Crystal & Symmetry & Method & Theoretical electronic band gap [eV] & observed \\
\hline
Na3Sc(BO3)2 & P21/c & hybrid DFT (HSE06) & 5.56 & - \\
FeNiSi & P6$_{3}$/mmc & DFT (r2SCAN) & 0.00 & - \\
BaCu2Te2 & Pnma & r²SCAN+rVV10 & 0.74 & - \\
Y3Au2Al3 & P-62m & DFT (r2SCAN) & 0.00 & - \\
Li4TiTcO6 & C2 & DFT (r2SCAN) & 1.79 & - \\
MgSbSe$_{2}$Br & C2/m & hybrid DFT (HSE06) & 2.24 & - \\
C5H11N3S & P21/c & hybrid DFT (HSE06) & 4.00 & - \\
Mg$_{3}$Ga$_{2}$ & Immm & DFT (r2SCAN) & 0.00 & - \\
K$_{3}$(AsF$_{6}$)Cl$_{2}$ & C2/m & hybrid DFT (HSE06) & 5.01 & - \\
Sn2TaNbTe4 & P-6m2 & r²SCAN+rVV10 & 0.00 & - \\
Cs$_{2}$Ni$_{3}$Se$_{4}$ & Fmmm & GW (G₀W₀@r²SCAN) & 1.41 & - \\
Ni$_{2}$Pd$_{2}$SnSi & P4mm & hybrid DFT (HSE06) & 0.00 & - \\
La2CoIrO6 & P21/c & hybrid DFT (HSE06) & 1.38 & band gap = 0.26 eV (thermal activation of resistivity) \\
Pb$_{2}$ZnPuO$_{8}$ & C2/m & DFT (r2SCAN) & 1.03 & - \\
MnTh$_{6}$Cl$_{15}$ & Im$\bar{3}$m & hybrid DFT (HSE06) & 0.00 & - \\
Gd$_{6}$NiCl$_{10}$ & P$\bar{1}$ & hybrid DFT (HSE06) & 0.89 & - \\
Y$_{6}$BeBr$_{10}$ & P$\bar{1}$ & hybrid DFT (HSE06) & 0.00 & - \\
NiH2I2 & C2/m & hybrid DFT (HSE06) & 2.46 & - \\
Cd4Al6MoO16 & I-43m & GW (G₀W₀@r²SCAN) & 5.58 & - \\
Sr$_{2}$(PO$_{4}$)I & P2$_{1}$/c & hybrid DFT (HSE06) & 5.37 & - \\
Tl$_{2}$CoCl$_{2}$F$_{2}$ & C2/m & hybrid DFT (HSE06) & 4.22 & - \\
CaB$_{2}$O$_{4}$(I) & - & hybrid DFT (HSE06) & 7.13 & - \\
Ca2Ag5Au4 & Fmmm & DFT (r2SCAN) & 0.00 & - \\
MnSnTe$_{2}$ & R$\bar{3}$m & hybrid DFT (HSE06) & 0.00 & - \\
CsK$_{2}$In$_{3}$F$_{12}$ & R$\bar{3}$m & hybrid DFT (HSE06) & 6.68 & - \\
Ca$_{2}$AcUS$_{6}$ & R3 & r²SCAN+rVV10 & 1.47 & - \\
Cu$_{2}$RhBr$_{6}$ & C2/m & r²SCAN+rVV10 & 0.00 & - \\
Nb2UCsO8 & P-3m1 & r²SCAN+U & 2.43 & - \\
RbMg(SO$_{4}$)$_{2}$ & P$\bar{3}$ & hybrid DFT (HSE06) & 0.00 & - \\
CuAl3P2Se2 & P-4m2 & hybrid DFT (HSE06) & 1.91 & - \\
ordered Cs$_{0.25}$Rb$_{0.75}$H & I4/mmm & hybrid DFT (HSE06) & 3.41 & - \\
La$_{3}$Cu$_{4}$Sb$_{4}$O$_{2}$ & I4/mmm & DFT (r2SCAN) & 0.00 & - \\